## orthorhombic Sr$_9$Cd$_4$Bi$_9$ (space group Pbam), ε$_{biax}$ = +1% in the (010) plane
DFT-HSE06 results
N(E) within ~0.4 eV of E$_F$: 0.245 states/eV per atom
E(ε) − E(0): 1.323 meV per atom
average in-plane stress (tensile positive): 0.580 GPa

## rhombohedral Sr$_2$SI$_2$ (space group R$\bar{3}$m)
DFT (LDA) results
remark: without LO-TO splitting
highest optical phonon frequency at Γ: 226 1/cm

## SnSSe (space group Ima2)
AFQMC results
cohesive energy: 3.370 eV atom⁻¹

## hexagonal MnNiGe (space group P6$_3$/mmc)
DFT-HSE06 results
N(E) within ~0.2 eV of E$_F$: 0.259 states/eV per atom
spin polarisation of the electronic states near the Fermi level: -13.89 %
maximum spin magnetic moment on a single atom: 3.981 μ_B

## hexagonal SiHCl$_3$ (space group P6$_3$), external pressure of 2 GPa
GLLB-SC results
computed E$_{gap}$: 9.5 eV

## ZrCoNiZn (space group F222), +3% biaxial strain in the (110) plane
MS0 results
N(E) within ~0.2 eV of E$_F$: 0.494 states/eV per atom
⟨v$_F$⟩: 3.949 10⁵ m/s

## KCoF3 (space group P4/mmm)
DFT (LDA) results
N(E) within ~0.4 eV of E$_F$: 0.711 states/eV per atom
maximum spin magnetic moment on a single atom: 2.559 μ_B
observed: ordered moment = 3.33 μB (powder, for Co, neutron diffraction)

## tetragonal ScMn$_2$Al$_5$ (space group I4/mmm)
TM results
net magnetic moment μ: 0.0 μ_B/atom